formula, symmetry, case, functional, remark, result, observed
cubic Ag, No. 225, -, optB88-vdW, -, volume per atom 17.7 Å3/atom, volume = 17.06 Å³/atom (diffraction)
tetragonal uranium silicide (U3Si), No. 140, -, DFT-HSE06, -, volume per atom 19.4 Å3/atom, volume = 19.77 Å³/atom (diffraction)
hexagonal HoMnO3, No. 185, -, revTPSS, -, volume per atom 12.2 Å3/atom, volume = 12.43 Å³/atom (diffraction)
β-Ge3N4, -, -, "PET-OMat (a learned potential that was trained on PBE), at its own relaxed structure and not DFT's", -, ΔEf -0.04 eV per atom, Ge3N4 (phase not stated): formation enthalpy = -15.7 kcal/mol (298 K)
Li2ZnGe, F-43m, -, r2SCAN+rVV10, -, cohesive energy (Ec) 2.60 eV per atom, -
zinc blende BN, -, -, vdW-DF-cx, -, TO(Γ) frequency 1034 1/cm, "zone-centre TO phonon = 1065 cm⁻¹ (zincblende, 298 K, Raman microprobe)"
L12 Pd3Pb, -, -, DFT-PBEsol, -, volume per atom 16.4 Å3/atom, volume = 16.16 Å³/atom (diffraction)
monoclinic barium aluminum selenide (BaAl4Se7), No. 7, -, AM05, -, unit-cell parameter a 7.662 Å; length of lattice vector b 6.565 Å; c-axis lattice parameter 14.800 Å; lattice angle β 121.06 deg, -
monoclinic tantalum chloride (TaCl4), No. 12, -, r2SCAN+rVV10, -, volume per atom 24.2 Å3/atom, volume = 24.57 Å³/atom (diffraction)
tetragonal lithium barium gallium selenide (LiBa4Ga5Se12), No. 114, structure from r2SCAN with the rVV10 vdW correction, PBE0, -, calculated minimum direct band gap 3.60 eV, -
rhombohedral intermetallic LaIr3, No. 166, -, r2SCAN0, -, unit-cell parameter a 5.353 Å; c-axis lattice parameter 26.416 Å, "a = 5.32, c = 26.34 Å (rhombohedral PuNi3 type, hexagonal setting, diffraction)"
melilite-type Sr2CdGe2OS6, -, -, PBE0, -, calculated bandgap energy 4.31 eV, band gap = 3.62 eV (optical)
triclinic CuWO4, No. 2, -, HSE06+D3, -, calculated bandgap energy 3.49 eV, band gap = 2.3 eV
γ′-Fe4N, No. 221, -, r2SCAN0, -, magnetization M 2.29 μ_B/atom, "saturation moment per atom = 1.77 μB (γ′, antiperovskite, 0 K)"
monoclinic Na2CdGe2Se6, No. 9, -, rVV10, -, unit-cell parameter a 7.594 Å; length of lattice vector b 13.405 Å; c-axis lattice parameter 12.323 Å; lattice angle β 98.19 deg, -
rhombohedral Na2SrGeS4, No. 161, -, r2SCANh, -, volume per atom 23.3 Å3/atom, "volume = 23.15 Å³/atom (296 K, diffraction)"
2H-SnS2, P-3m1, -, DFT-PBE, "of the electrons alone, at long wavelengths", RI 2.42; birefringence Δn 0.867, "refractive index = 2.16 (along c), size of the birefringence = 0.69 (CdI2 type, single crystal, at 690 nm)"
rock salt YS, -, -, revTPSS, -, longitudinal wave velocity vl 5.78 km s⁻¹; shear-wave speed 3.11 km s⁻¹; Debye temperature 348 K, "longitudinal speed of sound = 5.79 km/s (from the elastic constants, on a single crystal), transverse speed of sound = 3181 m/s (NaCl type, polycrystal), Debye temperature = 387 K (NaCl structure, from elastic constants, from measured elastic constants)"
covellite CuS, -, -, PBE+D3, -, magnetization M 0.00 μ_B/atom, -
CuV2S4, Fd-3m, -, SCAN, -, volume per atom 17.0 Å3/atom, -
rock-salt BaSe, Fm-3m, on the r2SCAN+rVV10 structure, DFT-r2SCAN, "of the electrons alone, at long wavelengths", RI 2.19; birefringence Δn 0.000, "refractive index = 2.268 (cubic, at 589 nm, 298 K)"
orthorhombic Cs2SO4, -, -, optB88-vdW, without LO-TO splitting, highest optical phonon frequency at Γ 1073 1/cm, -
Th3P4-type La3Se4, -, -, DFT-r2SCAN, -, longitudinal wave velocity vl 3.91 km s⁻¹, -
orthorhombic magnesium boride (MgB4), No. 62, -, PBE0, -, ΔEf -0.15 eV per atom, formation enthalpy = -71.93 kJ/mol (calorimetry)